Calculated properties

HSE06 gives a nickel-on-aluminum substitution (NiAl) (site 1 of 2) in SrAl4O7 [C2/c, monoclinic] (on 1 of 8 sublattice sites) a lattice constant a of 13.16 Å, a lattice constant b of 9.066 Å, a lattice constant c of 5.552 Å, a mean distance from the doped site to its 4 nearest neighbours of 1.848 Å and a change in volume per atom of 0.933 %.
r2SCAN+rVV10 gives Te substituting for Ge in orthorhombic CuGeO3 [Pmma] (1 in 6) (remark: not the ground state) a lattice constant a of 8.258 Å, a lattice constant b of 3.039 Å, a lattice constant c of 4.785 Å, a mean distance from the doped site to its 4 nearest neighbours of 1.991 Å and a change in volume per atom of 3.084 %.
r2SCAN predicts that ordered Hf1.5Zr0.5Rh [P4/mmm, tetragonal] has a lattice constant a of 3.281 Å, a lattice constant c of 10.54 Å, a density of 12.19 g/cm³, a mean distance to the nearest neighbour of 2.863 Å and a shortest distance between two atoms of 2.792 Å.
r2SCAN predicts that a hafnium-on-tantalum substitution (HfTa) in Ta4Mo5 [I4/mmm, tetragonal] (on 1 of 12 sublattice sites) has a lattice constant a of 9.682 Å, a lattice constant c of 3.205 Å, a mean distance from the doped site to its 14 nearest neighbours of 3.012 Å and a change in volume per atom of 0.556 %.
HSE06 gives MgC2 [C2/m, monoclinic] a lattice constant a of 6.577 Å, a lattice constant b of 3.432 Å, a lattice constant c of 6.655 Å, a density of 2.218 g/cm³, a mean distance to the nearest neighbour of 1.566 Å and a mean distance from Mg to its 9 nearest neighbours of 2.473 Å. Experiment gives MgC2 (tetragonal, P42/mnm) a density of 2.1 g/cm³.
r2SCAN predicts that a lead-on-gallium substitution (PbGa) (site 5 of 7) in Ga7As3Sb4 [Cm, monoclinic] (on 1 of 21 sublattice sites) has a lattice constant a of 7.327 Å, a lattice constant b of 4.228 Å, a lattice constant c of 24.32 Å, a mean distance from the doped site to its 4 nearest neighbours of 2.830 Å and a change in volume per atom of 2.035 %.
r2SCAN predicts that a scandium-on-zirconium substitution (ScZr) in ZrZn3 [P6_3/mmc, hexagonal] (on 1 of 6 sublattice sites) has a lattice constant a of 5.844 Å, a lattice constant c of 4.330 Å, a mean distance from the doped site to its 12 nearest neighbours of 2.851 Å and a change in volume per atom of 0.015 %.
r2SCAN predicts that ordered Ba0.5Sr0.5TlI3 [R3, rhombohedral] has a lattice constant a of 8.753 Å and a lattice constant c of 22.75 Å.
r2SCAN+D3(BJ) predicts that InGaSe3 [Cmc2_1, orthorhombic] has a lattice constant a of 3.929 Å, a lattice constant b of 20.23 Å, a lattice constant c of 6.446 Å, a density of 5.464 g/cm³, a mean distance to the nearest neighbour of 2.458 Å and a mean spacing of the layers of 10.12 Å.
HSE06 predicts that ordered Mg0.25Zn0.75Se0.25Te0.75 [Pmm2, orthorhombic] has a lattice constant a of 4.329 Å, a lattice constant b of 8.611 Å and a lattice constant c of 6.113 Å.
r2SCAN gives Sn substituting for In (site 1 of 4) in CaY2In9 [P4/mmm] (1 in 18) a lattice constant a of 4.635 Å, a lattice constant c of 13.91 Å, a mean distance from the doped site to its 12 nearest neighbours of 3.299 Å and a change in volume per atom of 0.294 %.
r2SCAN predicts that LaFeSi3 [I4mm] has a lattice constant a of 4.166 Å and a lattice constant c of 9.767 Å.
r2SCAN predicts that a silver-on-mercury substitution (AgHg) (next to 2 Se and 2 Te) in ordered Cd0.6Hg0.4Se0.8Te0.2 [P1, triclinic] (on 1 of 6 sublattice sites) has a lattice constant a of 4.369 Å, a lattice constant b of 6.230 Å, a lattice constant c of 11.66 Å, a mean distance from the doped site to its 4 nearest neighbours of 2.682 Å and a change in volume per atom of -0.915 %.
r2SCAN gives Na substituting for Sr (3-fold site) in Sr7H12Cl2 [P-6] (1 in 14) a lattice constant a of 9.903 Å, a lattice constant c of 3.949 Å, a mean distance from the doped site to its 3 nearest neighbours of 2.254 Å and a change in volume per atom of -0.916 %.
r2SCAN+rVV10 predicts that Hf3Te2 [I4/mmm, tetragonal] has a lattice constant a of 3.682 Å and a lattice constant c of 18.29 Å. In experiments on it, a = 3.684, c = 17.901 Å (cell quoted from ICSD entry 75936).
r2SCAN predicts that Ca3Pd2Ag [P4/mmm, tetragonal] has a lattice constant a of 3.549 Å and a lattice constant c of 10.81 Å.
r2SCAN predicts that Hf substituting for Ru in B2 VRu [Pm-3m] (6.25% Hf) has a lattice constant a of 2.999 Å, a mean distance from the doped site to its 8 nearest neighbours of 2.622 Å and a change in volume per atom of 1.316 %.
r2SCAN gives a bismuth-on-germanium substitution (BiGe) (site 1 of 2) in CuGe2P3 [Cc, monoclinic] (on 1 of 12 sublattice sites) a lattice constant a of 6.584 Å, a lattice constant b of 11.44 Å, a lattice constant c of 6.608 Å, a mean distance from the doped site to its 4 nearest neighbours of 2.654 Å and a change in volume per atom of 2.709 %.
r2SCAN predicts that MgScZrIr [F-43m, cubic] has a lattice constant a of 6.700 Å.
r2SCAN predicts that Ag2CuAl2 [Imm2, orthorhombic] has a lattice constant a of 2.933 Å, a lattice constant b of 3.774 Å, a lattice constant c of 13.87 Å, a density of 7.212 g/cm³, a mean distance to the nearest neighbour of 2.600 Å and a shortest distance between two atoms of 2.567 Å.
PBEsol predicts that Na4NpO5 [I4/m, tetragonal] has a lattice constant a of 7.532 Å and a lattice constant c of 4.584 Å. Measurements on Na4NpO5 (I4/m) find a = 7.535, c = 4.616 Å (298 K, diffraction).
HSE06 gives InAl2BP4 [Amm2, orthorhombic] a lattice constant a of 3.767 Å, a lattice constant b of 7.637 Å, a lattice constant c of 10.73 Å, a density of 3.265 g/cm³, a mean distance to the nearest neighbour of 2.198 Å and a mean distance from Al to its 4 nearest neighbours of 2.365 Å.
PBEsol predicts that Sr6Sn2O [P2_1/c, monoclinic] has a lattice constant a of 7.416 Å, a lattice constant b of 7.364 Å and a lattice constant c of 12.80 Å.
r2SCAN gives a tellurium-on-sulfur substitution (TeS) (site 1 of 4) in Hg3Zn3S4Se2 [Pmm2, orthorhombic] (on 1 of 8 sublattice sites) a lattice constant a of 4.065 Å, a lattice constant b of 4.081 Å, a lattice constant c of 17.63 Å, a mean distance from the doped site to its 4 nearest neighbours of 2.607 Å and a change in volume per atom of 3.162 %.
r2SCAN predicts that a magnesium-on-scandium substitution (MgSc) in Sc2Mn3Al [R-3m, rhombohedral] (on 1 of 8 sublattice sites) has a lattice constant a of 4.859 Å, a lattice constant c of 12.71 Å, a mean distance from the doped site to its 16 nearest neighbours of 2.944 Å and a change in volume per atom of -0.559 %.
r2SCAN predicts that Au8ZnAl2 [P-1, triclinic] has a lattice constant a of 4.822 Å, a lattice constant b of 6.000 Å, a lattice constant c of 7.426 Å, a density of 14.95 g/cm³, a mean distance to the nearest neighbour of 2.627 Å and a shortest distance between two atoms of 2.550 Å.
r2SCAN predicts that AuCu2In [I-4m2, tetragonal] has a lattice constant a of 3.914 Å and a lattice constant c of 8.025 Å.
r2SCAN predicts that a germanium-on-silicon substitution (GeSi) in Pd4SiP [Fddd, orthorhombic] (on 1 of 4 sublattice sites) has a lattice constant a of 7.993 Å, a lattice constant b of 8.024 Å, a lattice constant c of 11.61 Å, a mean distance from the doped site to its 8 nearest neighbours of 2.525 Å and a change in volume per atom of 0.922 %.
r2SCAN gives BaAuIn2Ge [I4mm, tetragonal] a lattice constant a of 4.691 Å, a lattice constant c of 11.78 Å, a density of 8.157 g/cm³, a mean distance to the nearest neighbour of 2.856 Å and a shortest distance between two atoms of 2.576 Å.
r2SCAN gives a bismuth-on-cadmium substitution (BiCd) (site 2 of 3) in Cd5ZnO6 [C2/m, monoclinic] (5% Bi doping) a lattice constant a of 5.720 Å, a lattice constant b of 9.916 Å, a lattice constant c of 5.703 Å, a mean distance from the doped site to its 6 nearest neighbours of 2.392 Å and a change in volume per atom of 1.815 %.
r2SCAN predicts that a cadmium-on-indium substitution (CdIn) in ordered In0.5Ga1.5NSb [C2, monoclinic] (on 1 of 4 sublattice sites) has a lattice constant a of 11.54 Å, a lattice constant b of 5.395 Å, a lattice constant c of 5.544 Å, a mean distance from the doped site to its 2 nearest neighbours of 2.273 Å and a change in volume per atom of -0.136 %.
r2SCAN gives Pt substituting for Ir in SrIr2Ge2 [I4/mmm] (1 in 10) a lattice constant a of 4.191 Å, a lattice constant c of 10.87 Å, a mean distance from the doped site to its 4 nearest neighbours of 2.512 Å and a change in volume per atom of 0.242 %.